| formula | space group | theory | volume [Å³/atom] | expt. |
|---|---|---|---|---|
| SnGe3AsS2Cl | Pm | rev-vdW-DF2 | 23.6 | - |
| Nb2W2S6TeSe | Pm | vdW-DF-cx | 19.7 | - |
| cadmium telluride | - | PBE+D3 | 35.1 | volume 34.01 Å³/atom (diffraction) |
| calcium mercury arsenide CaHgAs | P-62m | GGA-PBE | 25.0 | - |
| indium aluminum antimonide InAl3Sb4 | Pmm2 | GGA-PBE | 31.7 | - |
| CuSn4 | Ccce | BLYP | 27.7 | - |
| α-PbO2-type germania | - | PET-MAD-S 1.6 (machine-learned potential) | 9.1 | GeO2 (P42/mnm): volume 9.23 Å³/atom (diffraction) |
| ilmenite-type MgSnO3 | R-3 | r²SCAN | 11.3 | - |